cubic Pb3Au [#221]
functional: r²SCAN
volume: 27.1 Å³ per atom
observed: Pb3Au (I-42m): volume 26.27 Å³/atom (diffraction)

cubic Ni4MgY [#216]
functional: PBEsol
volume: 13.7 Å³ per atom